How well do first-principles methods describe C12H14Ru (P212121)?

Volume. In the lab it is 8.68 Å³/atom (100 K, diffraction). Calculations give 8.391 Å³/atom with r²SCAN+D3(BJ), 8.403 Å³/atom with rVV10, 7.878 Å³/atom with PET-OMAD-S+D3(BJ) (machine-learned potential) and 8.507 Å³/atom with HSE06+D3(BJ).